hexagonal LuTe in P-6m2 was studied in PBEsol+SOC, where its calculated band gap equals 0.00 eV.
orthorhombic CrTiAs2 in Pmc21 was studied in DFT-HSE06, where its calculated band gap equals 0.00 eV.
Within HSE03, hcp Cu is found to have a calculated band gap of 0.00 eV. Experimentally, Cu (Fm-3m) has a band gap of 0 eV (a metal, no gap).
Within DFT-HSE06, monoclinic Zr3Sr2O8 in C2/m is found to have a calculated band gap of 5.56 eV.
monoclinic NiSn2SrF8 in P2/m (using the SrCo2NiF8 cell parameters) was studied in DFT-HSE06, where its calculated band gap equals 2.64 eV.
cubic TeSe2 in Pa-3 was studied in EV93, where its calculated band gap equals 0.00 eV.
CaC2 in P42/mnm was studied in DFT-PBEsol, where its calculated band gap equals 1.67 eV.
Within vdW-DF-cx, monoclinic Hf3Se4Te2 in C2/m (at 2 GPa) is found to have a calculated band gap of 0.00 eV.
hexagonal Sn2Cu2CeLa in P-6m2 was studied in DFT-HSE06, where its calculated band gap equals 0.00 eV.
Within DFT-HSE06, tetragonal FeSi5 in I4/mcm is found to have a calculated band gap of 0.00 eV.
BiTe in Fm-3m (-0.75% biaxial strain in the (001) plane) was studied in DFT-HSE06, where its calculated band gap equals 0.00 eV.
tetragonal Pt5Cr in P4/mmm was studied in WC, where its calculated band gap equals 0.00 eV.
NbI5 in P-1 (at 4 GPa) was studied in rev-vdW-DF2, where its calculated band gap equals 0.30 eV. Experimentally, NbI5 (phase not stated) at ambient pressure has a band gap of 1.0 eV.
trigonal BiMgRbCl6 in P312 (at 3 GPa) was studied in DFT-HSE06, where its calculated band gap equals 4.97 eV.
monoclinic ordered Ga0.4Al0.6P in Cm (+1.5% [100] uniaxial strain) was studied in WC, where its calculated band gap equals 1.38 eV.
ScNaCs2Cl6 double perovskite (biaxially strained by +1% in the (001) plane) was studied in DFT-HSE06, where its calculated band gap equals 5.55 eV.
Within DFT-HSE06, Ba3SrNb2O9 in P-3m1 is found to have a calculated band gap of 4.45 eV.
Within BLYP, TaAg in P4/nmm (on the lattice of TaPd) is found to have a calculated band gap of 0.00 eV.
Within DD-RSH-CAM, tetragonal K2SF2Cl4 in I4/mmm is found to have a calculated band gap of 4.18 eV.
Within DFT-HSE06, monoclinic CrAuTe2 in Cm (remark: not the ground state) is found to have a calculated band gap of 0.00 eV.
Within mBJ, orthorhombic InAgTe2 in Pna21 is found to have a calculated band gap of 1.01 eV. Experiment gives InAgTe2 (chalcopyrite, I-42d) a band gap of 0.96 eV.
Within r2SCAN+rVV10, monoclinic Sn2MnO2Cl2 in C2/m (parallel magnetic moments) is found to have a calculated band gap of 1.65 eV.
trigonal ordered In0.5Ga0.5As0.5Sb0.5 in P3m1 (using the InGaPSb cell parameters) was studied in r2SCAN+SOC, where its calculated band gap equals 0.00 eV.
rhombohedral Ga3In3PAs5 in R3 (-1% [0001] uniaxial strain) was studied in DFT-HSE06, where its calculated band gap equals 0.55 eV.